Q: What does optB88-vdW give for Sn3PbTe4 (space group Pm-3m) (remark: doubtful: the gap is so narrow that the bands may be crossed or inverted)?
A: The theoretical smallest direct gap is 0.099 eV.

Task: estimate the SevenNet-l3i5 (machine-learned potential) result for LuAlH6 (space group R-3m).
Answer: energy of formation -0.2 eV per atom

Q: What does BEEF-vdW give for SiSb4Se7 (space group P-3m1)?
A: The theoretical band gap is 0.4 eV.

Q: What does AM05 give for Sc2InN (space group R-3m) (-1% strain applied along the [0001] axis)?
A: The density of states within about 0.2 eV of the Fermi level is 0.528 states/eV per atom and the mean Fermi velocity is 4.422 10⁵ m/s.

Q: What does hybrid DFT (HSE06) give for PdGeS3 (space group C2/m)?
A: The theoretical smallest direct gap is 2.542 eV and the median energy of the optical transitions is 5.862 eV.

Q: What does AK13 give for C30H12O4 (space group P-1) (under 6 GPa)?
A: The theoretical band gap is 1.3 eV.
Experimentally, C30H12O4 (P-1) has an optical gap of 2.2 eV (film, UV-vis absorption onset).

Q: What does DFT (PBEsol) give for CoNiAlSi2 (space group Cm)?
A: The density of states within about 0.4 eV of the Fermi level is 0.242 states/eV per atom and the energy relative to the P2/c order is 4.289 meV/atom.

Q: What does rMS-RPBEl give for Fe8CoNi (space group P3m1)?
A: The density of states within about 0.2 eV of the Fermi level is 1.004 states/eV per atom, the spin polarisation near the Fermi level is -69.61 % and the largest spin moment on one atom is 2.698 μB.

Task: estimate the optB88-vdW result for Ba2MgAg3Sn4 (space group P-4m2).
Answer: density of states within about 0.2 eV of the Fermi level 0.437 states/eV per atom

Task: estimate the hybrid DFT (HSE06) result for ScGaAlN3 (space group P3m1).
Answer: theoretical smallest direct gap 3.240 eV

Task: estimate the MACE-MPA-0 (machine-learned potential) result for Sr2Pt3AuGa4 (space group P-4m2).
Answer: volume 21 Å³ per atom

Q: What does MS0 give for zirconium mononitride (ZrN) (space group P-62m) (using the ZrO cell parameters)?
A: The density of states within about 0.2 eV of the Fermi level is 0.510 states/eV per atom.